Simulation summary

| formula | symmetry | case | method | remark | result | measured |
|---|---|---|---|---|---|---|
| Pt | Fm-3m | - | r2SCAN | - | bulk modulus 265 GPa | bulk modulus 279 GPa |
| Mo5W2 | I4/mmm, tetragonal | - | PBEsol | - | volume 15.4 Å³ per atom | - |
| SnIn4Sc5 | P4/mmm, tetragonal | - | r2SCAN | - | volume 22.4 Å³ per atom | - |
| AgPb2GaS4 | Pmn21 | - | PBEsol | - | calculated band gap 1.03 eV | - |
| Cu3BaO4 | Cmmm, orthorhombic | +2.25% strain along the [001] axis, no transverse cell relaxation | r2SCAN-L | doubtful | net magnetic moment 0.12 μB per atom | - |
| tellurium dioxide | C2/c, monoclinic | - | r2SCAN+D3(BJ) | - | mean electron effective mass 0.50 electron masses | - |
| niobium ditelluride | Pa-3, cubic | - | r2SCAN+D3(BJ) | - | volume 26.7 Å³ per atom | NbTe2 (C2/m): volume 26.20 Å³/atom (diffraction) |
| CdPb2SSe2 | I4mm, tetragonal | -1.6% (001) biaxial strain | PET-MAD-S 1.6 (machine-learned potential) | - | volume 25.9 Å³ per atom | - |
| NbCs2Cl4I2 | I4/mmm, tetragonal | - | OFR2 | doubtful: it includes the strain energy of another functional's geometry | formation energy -1.62 eV per atom | - |
| Mn2GaLiO6 | R3, rhombohedral | ↑↓↑↓ spin stacking of (0001) planes | r2SCAN | - | volume 9.1 Å³ per atom | - |
| LaCr4Se8 | R-3m | spins ferromagnetic | r2SCAN | - | volume 24.5 Å³ per atom | - |
| Ni2CoFe5 | I4/mmm, tetragonal | -2% (001) biaxial strain | PBEsol | - | net magnetic moment 1.84 μB per atom | - |
| In3Se2S | P3m1, trigonal | - | r2SCAN+D3(BJ) | - | density 5.198 g/cm³; mean distance to the nearest neighbour 2.604 Å; lattice constant a 3.973 Å; lattice constant c 24.98 Å; mean distance from the In site to its 4 nearest neighbours 2.650 Å | - |
| Li4CaSr5 | P4/mmm, tetragonal | - | PET-OMat-S (machine-learned potential) | - | shear modulus (Hill average) 6.20 GPa; Young's modulus (Hill average) 15.95 GPa; elastic constant C11 19.48 GPa; elastic constant C12 7.69 GPa; elastic constant C13 10.33 GPa; elastic constant C33 15.93 GPa | - |
| MnPdCa | Imma, orthorhombic | - | PBEsol | not the ground state | volume 18.5 Å³ per atom | - |
| CuLi3I4 | Amm2, orthorhombic | - | PBEsol | without LO-TO splitting | highest zone-center phonon frequency 342 cm⁻¹ | - |